DFT results

At the r2SCAN0 level, Ba3Y2O6 (I4/mmm) shows an atomic volume of 18.4 Å3/atom.
According to r2SCAN+rVV10, wurtzite gallium phosphide (No. 186) has an atomic volume of 20.1 Å3/atom. Experiment gives GaP (F-43m) a volume of 20.24 Å³/atom (diffraction).
According to r2SCAN meta-GGA, CaGdAl4 (F-43m) has an atomic volume of 20.7 Å3/atom.
At the r2SCAN+rVV10 level, SrLaTe2 (No. 166) shows an atomic volume of 35.0 Å3/atom.